{"compound": "ordered In0.25Al0.75N", "space_group": "Amm2", "system": "neutral native aluminum interstitial, 32-site supercell", "method": "LDA", "calculated maximum bandgap in the neighbourhood of the Fermi energy [eV]": 1.455, "calculated gap between the highest occupied and lowest unoccupied levels [eV]": 0.000}
{"compound": "HfTaGe", "space_group": "I4/mmm", "system": "Zr substituting for Hf, 25% Zr", "method": "r2SCAN+SOC", "density of electronic states g(E) within roughly 0.4 eV on either side of the Fermi level [states/eV per atom]": 0.445}
{"compound": "Si3CSn2", "space_group": "Cm", "system": "(010) surface, 5.8 Å film", "method": "PET-OMAD-S (machine-learned potential)", "γ_surf [J m-2]": 1.04}
{"compound": "Ge3PtSr", "space_group": "I4mm", "system": "(100) facet, 4.5-Å-thick slab", "method": "PBEsol", "γ_surf [J m-2]": 0.89}
{"compound": "CdInNaS4Zn", "space_group": "Cm", "method": "PBEsol", "bulk modulus [GPa]": 46}
{"compound": "FrNa2AsS4", "space_group": "I-42m", "system": "P substituting for S, 1 in 16", "method": "PBEsol", "M_tot per cell [μ_B]": 1, "largest on-site spin moment [μ_B]": 0.407}
{"compound": "Ba2Au4Sn3Sb", "space_group": "C222", "system": "K substituting for Ba, 1 in 6", "method": "PBEsol", "substitutional energy [eV]": 1.71}
{"compound": "AlO6RuSr", "space_group": "P312", "method": "r2SCAN", "magnetization M [μB/atom]": 0.11}
{"compound": "TiRuAl5", "space_group": "P4/mmm", "system": "neutral Ru-on-Al antisite (11-fold site), 28-atom cell, from the pure elements", "method": "PET-OMAD-S (machine-learned potential)", "formation energy E_f [eV]": 0.67}
{"compound": "AgRh2Sc3", "space_group": "P4/mmm", "system": "(110) facet, 6.8-Å-thick slab", "method": "BEEF-vdW", "workfunction [eV]": 3.92}
{"compound": "CuPY", "space_group": "P-6m2", "method": "PBEsol", "ΔEf [eV atom⁻¹]": -1.10}
{"compound": "IrZr", "space_group": "Cmcm", "method": "PBEsol", "average volume per atom [Å³/atom]": 17.9, "observed": "IrZr (Pm-3m): volume 18.26 Å³/atom (diffraction)"}